Crystal & Symmetry & Functional & V/N [Å3/atom] & lab value \\
\hline
Ba2As & #122 & r²SCAN+rVV10 & 40.9 & Ba2As (I4/mmm): volume = 38.07 Å³/atom (diffraction) \\